Computed values

DFT-LDA predicts that Ge2CuS3 (space group P-3m1) has a softest optical mode frequency at q = 0 (negative if unstable) of 98.67 cm-1.

GGA-PBEsol predicts that Y2CoNi4Si3 (space group P-4m2) (-2% uniaxial strain along [100]) has an optical reflectivity at a wavelength of 589 nm of 54.64 %, a refractive index at 589 nm of 2.342, an extinction coefficient κ (λ = 589 nm) of 3.079, a refractive index at 193 nm of 1.881 and an extinction coefficient κ (λ = 193 nm) of 1.924.

HSE gives Al2Se3S2 (space group Cm) (under uniaxial strain of +2% in the [010] direction) a lattice constant a of 10.37 Å, a unit cell dimension b of 6.349 Å, a c of 7.301 Å, a calculated density of 3.440 g/cm3, a mean nearest-neighbor separation of 2.338 Å and a minimum first-shell distance around Se of 2.452 Å.

GGA-PBEsol predicts that Pt2SnSi (space group P2_1/m) has a V/N of 17.7 Å3/atom.

AM05+U gives Al2W2O7 (space group C2/m) an electronic density of states near the Fermi level (within about 0.4 eV) of 0.273 states/eV per atom.

GGA-PBEsol gives ScNbMnFe (space group F-43m) a net magnetization of 0.10 μB per atom.

GGA-PBEsol gives MoCu3Co2 (space group P-6m2) (same cell size and shape as MoRu3Co2) a mean nearest-neighbor separation of 2.540 Å and a mean bond length between the Cu site and its 12 nearest neighbours of 2.624 Å.

TM predicts that lakargiite (CaZrO3) (at p = 4 GPa) has a computed minimum direct energy gap of 4.179 eV.

GGA-PBEsol gives CoIr2Ge4 (space group C2/m) a V/N of 14.9 Å3/atom.

PET-MAD-S 1.6 (machine-learned potential) predicts that AgAuCu4 (space group C2/m) has a V/N of 13.6 Å3/atom.

GGA-PBEsol predicts that Co3Si (space group Pm-3m) (treated as non-magnetic) has an electronic density of states near the Fermi level (within about 0.4 eV) of 1.543 states/eV per atom and a relative energy (reference: run with ferromagnetic initial moments) of 5.06 meV per Co atom.

PET-OMat-S (machine-learned potential) predicts that SrNiO3 (space group P6_3mc) has a Voigt–Reuss–Hill shear modulus of 23.96 GPa, an E_VRH of 65.00 GPa, a stiffness matrix element C11 of 151.8 GPa, a stiffness matrix element C12 of 48.66 GPa, a stiffness matrix element C13 of 20.37 GPa and a stiffness matrix element C33 of 197.8 GPa.

DFT-LDA gives CsCl-type PbSe (at p = 6 GPa) a V/N of 22.7 Å3/atom. Experiment gives PbSe (Fm-3m) at ambient pressure a volume of 28.71 Å³/atom (diffraction).

rev-vdW-DF2 gives AlSF (space group P-1) a V/N of 17.0 Å3/atom.

GGA-PBEsol predicts that L10 NiPd has a longitudinal wave velocity of the polycrystalline aggregate of 5.405 km s⁻¹, a vt (polycrystal) of 2.742 km s⁻¹ and a Debye temperature (elastic) of 393.2 K.

SevenNet-l3i5 (machine-learned potential) gives Sr2Ag2CoO2Se2 (space group I4/mmm) (remark: without LO-TO splitting) a highest phonon wavenumber at q = 0 (without LO–TO splitting) of 311 cm-1.